First-principles data

formula & symmetry & system & theory & remark & result & measured \\
\hline
HfZrBr$_8$ & P2 & - & rVV10 & - & B$_0$ 15 GPa & - \\
GeTiO$_4$ & Cc & -1% biaxial strain in the (100) plane & GW (G0W0@r²SCAN) & - & theoretical VBM–CBM gap 7.12 eV & - \\
La$_3$NbO$_7$ & Cmcm & - & SevenNet-l3i5 (machine-learned potential) & - & ΔH$_f$ -3.28 eV/atom & - \\
ScAlO$_3$ & P2$_1$/m & - & LDA & - & ΔH$_f$ -3.62 eV/atom & - \\
V$_5$Al & Cmmm & at 20 GPa & PET-OMat-S (machine-learned potential) & - & average volume per atom 12.4 Å3/atom & - \\
CsLiSnF$_6$ & P312 & on the lattice of CsLiTiF6 & MVS & - & theoretical VBM–CBM gap 7.01 eV & - \\
SnSi$_9$ & I-4 & on the lattice of GeSi9 & GGA-PBEsol & - & lowest ω$_{opt}$(Γ) (< 0 if imaginary) 117.4 cm⁻¹ & - \\
Na$_2$CsNbO$_4$ & I-42m & -1% biaxial strain in the (001) plane & BLYP+D3(BJ) & - & strain-induced change in total energy 1.111 meV per atom; half-trace of the in-plane stress tensor (compression negative) -1.018 GPa & - \\
ZnSnO3 & C2/m & - & GGA-PBEsol & - & B$_0$ 129 GPa & - \\
HfMo$_2$Si$_2$C$_5$ & P3m1 & on the lattice of TiMo2Si2C5 & HSE & doubtful: the k-mesh, or the interpolation on it, may be too coarse & near-Fermi-level density of states (DOS, window half-width ≈ 0.2 eV) 0.287 states/eV per atom & - \\
Zn$_3$SeTe$_2$ & Pmm2 & - & vdW-DF3-opt2 & - & theoretical smallest direct gap 0.765 eV & - \\
wurtzite AlAs & P63mc & -1.2% uniaxial strain along [0001] & HSE & - & theoretical smallest direct gap 2.454 eV & unstrained AlAs (F-43m): smallest direct gap 3.02 eV (298 K, at zone centre) \\
Mn3Si & Fm-3m & -3.6% uniaxial strain along [001], other dimensions held & HSE & doubtful & strain-induced change in total energy 14.08 meV per atom; σ$_{uniaxial}$ (tensile > 0) -9.894 GPa & - \\
BiInSb$_2$S$_6$ & Cm & at 4 GPa & r²SCAN+D3(BJ) & without LO-TO splitting & top zone-centre optical mode 313 cm⁻¹ & - \\
Hf$_3$ZrSe$_8$ & P2/m & - & HSE & - & mean distance between the selenium site and the 3 closest atoms 2.657 angstrom & - \\
XeCl$_2$ & I4/mmm & - & SevenNet-0+D3(BJ) (machine-learned potential) & doubtful: it relaxed to a cell whose proportions differ from the given one's by over 8% & second-order elastic constant C$_{11}$ 19.15 GPa; second-order elastic constant C$_{12}$ 20.22 GPa; second-order elastic constant C$_{13}$ 10.35 GPa; second-order elastic constant C$_{33}$ 25.07 GPa; second-order elastic constant C$_{44}$ 5.82 GPa & - \\
Mg$_3$CdO$_2$S$_2$ & C2 & - & HSE & - & theoretical smallest direct gap 3.062 eV & - \\
RhCu & P4mm & on the lattice of PtCu & GGA-PBEsol & - & near-Fermi-level density of states (DOS, window half-width ≈ 0.2 eV) 1.306 states/eV per atom; polarization-averaged intraband plasma energy 4.696 eV; ω$_p$ (basal plane) 5.007 eV; c-axis unscreened plasma energy 4.004 eV; direction-averaged ρλ 7.900 10⁻¹⁶ Ω m²; ab-plane ρ × λ 6.718 10⁻¹⁶ Ω m² & - \\
GaAlBi$_2$ & I-42d & - & r²SCAN & - & ΔH$_f$ -0.01 eV/atom & - \\
tolovkite (IrSbS) & P2$_1$3 & - & LDA & - & theoretical smallest direct gap 1.548 eV & - \\
2H delafossite CuAlO$_2$ & - & +0.8% biaxial strain in the (10-10) plane & rigid-ion Morse (force field) & without LO-TO splitting & top zone-centre optical mode 942 cm⁻¹ & unstrained CuAlO2 (delafossite 3R, R-3m): highest zone-centre phonon 773 cm⁻¹ (powder, 300 K, Raman spectroscopy) \\
NbPtMo$_2$Se$_8$ & Pmm2 & - & HSE06+D3(BJ) & - & theoretical VBM–CBM gap 0.00 eV & - \\
Cu2SiSe3 & Imm2 & - & GGA-PBEsol & - & average volume per atom 20.3 Å3/atom & - \\
NaZn$_2$AlO$_4$ & I-42m & - & HSE & - & average volume per atom 11.9 Å3/atom & - \\
MgTiRhGa & F-43m & - & LDA & - & second-order elastic constant C$_{44}$ 108.6 GPa; Hill-averaged Poisson ratio 0.338 & - \\
L12 Pt3Ga & Pm-3m & - & r²SCAN & - & near-Fermi-level density of states (DOS, window half-width ≈ 0.2 eV) 0.639 states/eV per atom; ⟨v$_F$⟩ 3.653 10⁵ m/s & - \\
HfTiGe$_2$ & P2/m & - & optB88-vdW & - & theoretical VBM–CBM gap 0.00 eV & - \\
trigonal Se & - & -2.25% biaxial strain in the (10-10) plane & rVV10 & - & average volume per atom 26.4 Å3/atom & unstrained Se (P3221): volume 27.10 Å³/atom (diffraction) \\
Ba$_2$Hg$_3$Ga & Pmm2 & - & PET-OMat-S (machine-learned potential) & doubtful: it relaxed to a cell whose proportions differ from the given one's by over 8% & ΔH$_f$ -0.46 eV/atom & - \\
Sr$_2$Al$_3$Ga$_5$S$_{14}$ & P1 & - & r²SCAN+rVV10 & - & average volume per atom 24.1 Å3/atom & - \\
In2Hf2O7 & C2/m & - & DSH & - & theoretical VBM–CBM gap 5.63 eV & - \\
Ba$_2$Au$_2$CoO$_2$Se$_2$ & I4/mmm & - & GGA-PBEsol & - & net spin moment 0.26 μB/atom & - \\